DFT results

DFT (PBEsol) gives Hf3ZrN4 (Cmmm) (+0.75% biaxial strain in the (001) plane) a volume of 12 Å³ per atom.

MACE-MPA-0 (machine-learned potential) gives K$_{2}$TaBiO$_{6}$ (P4/mmm) a volume of 14 Å³ per atom.

r2SCAN meta-GGA predicts that ZnSiO$_{3}$ (Ibam) (started as Ibam) has a volume of 14 Å³ per atom. When ZnSiO3 (C2/c) is measured, the volume is 11.05 Å³/atom (diffraction).

rev-vdW-DF2 predicts that B$_{2}$NP (P$\bar{6}$m2) has a volume of 12 Å³ per atom.